| Crystal | Symmetry | System | Theory | Remark | Result | expt. |
|---|---|---|---|---|---|---|
| cubic NiGe | P2$_{1}$3 | - | vdW-DF-cx | - | atomic volume 13 A^3/atom | NiGe (Pnma): volume = 13.40 Å³/atom (diffraction) |
| triclinic CsYIn$_{2}$I$_{4}$Br$_{2}$ | P1 | ε_[001] = +2%, uniaxial | PET-OMat-S (machine-learned potential) | - | atomic volume 49 A^3/atom | - |
| BeCdSn2P4 | I-4 | - | PET-OMat-S (machine-learned potential) | - | bulk modulus B$_{0}$ 64 GPa | - |
| tetragonal KGaSnS$_{4}$ | I$\bar{4}$ | ε$_{biax}$ = +0.75% in the (001) plane | DFT-PBEsol | - | lowest optical-branch frequency at the BZ center (negative for an imaginary mode) 67.79 1/cm; average high-frequency dielectric constant 4.897; zero-frequency electronic refractive index (directional average) 2.213; refractive index difference n$_{e}$ − n$_{o}$ -0.063 | - |
| tetragonal ZnAlBO$_{4}$ | I$\bar{4}$ | 12 GPa | DFT-HSE06 | - | atomic volume 10 A^3/atom | - |
| Mg3Hg2ZnSe6 | P3m1 | - | optB88-vdW | doubtful: it includes the strain energy of another functional's geometry | formation energy from the elements -0.8 eV per atom | - |
| LaPdGa2Si | Imm2 | - | DFT-r2SCAN | - | atomic volume 19 A^3/atom | - |
| HgSnBiAs | I212121 | - | DFT (LDA) | without LO-TO splitting | highest Γ-point phonon frequency 197 1/cm | - |
| monoclinic In$_{4}$AlGaN$_{6}$ | Pm | ε_[100] = +1%, uniaxial | optB88-vdW | - | computed band gap 0.2 eV | - |
| monoclinic Lu$_{2}$Si$_{2}$O$_{7}$ | C2/m | 12 GPa | DFT-PBEsol | - | computed band gap 4.7 eV | Lu2Si2O7 (C2/m) at ambient pressure: optical gap = 7.15 eV (10 K, exciton peak in synchrotron VUV luminescence excitation) |
| tetragonal Cs$_{2}$SF$_{4}$Cl$_{2}$ | I4/m | - | DFT-HSE06 | - | atomic volume 28 A^3/atom | - |
| monoclinic Hg$_{2}$SnGeAs$_{2}$P$_{2}$ | C2 | - | DFT-r2SCAN | - | atomic volume 25 A^3/atom | - |